Computed values

According to DFT-PBEsol, Al₂GaN₃ (space group P3m1, no. 156) (strained +4.5% in shear between [112̄0] and [11̄00]) (remark: doubtful) has an effective mass of electrons of 0.38 m_0.
According to DFT-PBE, Sr2ScNbO6 (space group P4/mmm) has a lattice parameter along the a axis of 4.075 Å, a c-axis length of 8.204 Å, a density of 4.986 g/cm^3 and a mean nearest-neighbour (NN) spacing of 2.148 Å.
According to revTPSS, SnRuBa₂O₆ (space group P4/mmm, no. 123) (remark: not the ground state) has a mean density of states in a window of roughly ±0.2 eV centred on E_F of 0.258 states/eV per atom and a largest atomic spin magnetic moment of 1.412 Bohr magnetons.
At the MACE-MPA-0 (machine-learned potential) level, MoNb (space group R3̄m, no. 166) shows an average volume per atom of 17.2 A^3/atom.
According to DFT (LDA), ZnO (space group F-43m) has an average volume per atom of 11.5 A^3/atom. Measurements on ZnO (P63mc) find a volume of 11.90 Å³/atom (293 K, diffraction).
According to DFT-PBEsol, NiCoFe₂ (space group P4/mmm, no. 123) (remark: doubtful) has a formation energy from the elements of 0.04 eV/atom.
According to DFT (r2SCAN), iodine(V) oxide (space group P2₁/c, no. 14) ((010) in-plane biaxial strain of +3%) has a strain-induced change in total energy of 4.130 meV per atom and a direction-averaged in-plane stress σ_ip (positive for tension) of 1.314 GPa.
According to DFT-PBE, In₂Sc₃Y₂N₇ (space group Imm2, no. 44) has an effective mass of electrons of 0.31 m_0.
At the DFT-PBE level, Sn₂Cu₃Ni₃ (space group Amm2, no. 38) (+2.4% equibiaxial strain in (100), other strain components zero) shows a mean density of states in a window of roughly ±0.2 eV centred on E_F of 0.590 states/eV per atom, a strain-induced change in total energy of 12.80 meV per atom and a direction-averaged in-plane stress σ_ip (positive for tension) of 5.986 GPa.
According to DFT-PBEsol, Ga3AlN4 (space group Amm2) (+1% uniaxial strain along [010]) has a lowest q = 0 optical phonon frequency ν_opt (minus sign if imaginary) of 136.6 cm^-1, an average high-frequency dielectric constant of 5.555 and a directionally averaged long-wavelength refractive index of 2.357.
According to revPBE, RhCo (space group R-3m) has a mean density of states in a window of roughly ±0.4 eV centred on E_F of 1.449 states/eV per atom and a largest atomic spin magnetic moment of 1.843 Bohr magnetons.
According to PET-OMat-S (machine-learned potential), In2Ga2P3Bi (space group Cm) has an average volume per atom of 26.4 A^3/atom.